Calculations on K2HfHF5 (Amm2) (at 16 GPa) with MS1 yield a photon energy at which the absorption coefficient reaches 10 μm⁻¹ of 6.363 eV, a reflectance at 589 nm of 6.232 %, a real part of the complex refractive index at 589 nm of 1.665, an extinction coefficient k at 589 nm of 0.000, a real part of the complex refractive index at 193 nm of 2.227 and an extinction coefficient k at 193 nm of 0.223.

With r²SCAN, we obtain for the Fe-Ir-Ni compound FeIr3Ni2 (Cmmm, No. 65) a polycrystalline longitudinal sound velocity of 5.197 km s⁻¹, a transverse acoustic velocity vT in polycrystalline form of 2.795 km s⁻¹ and a θD from the mean sound velocity of 398.2 K.

Calculations on C4H4GaI3N2 (P-1, No. 2) (-1.6% equibiaxial strain in (001)) with rVV10 yield a volume of 18.8 A^3/atom. Experimentally, unstrained C4H4GaI3N2 (P-1) has a volume of 19.56 Å³/atom (123 K, diffraction).

Calculations on the iron nickel selenide FeNi2Se4 (C2/m, No. 12) (parallel spins) with PBEsol yield a density of states within about 0.4 eV of the Fermi energy of 0.786 states/eV per atom, a spin polarisation of the electronic states near the Fermi level of -14.31 % and a largest local magnetic moment (spin contribution) of 0.660 Bohr magnetons.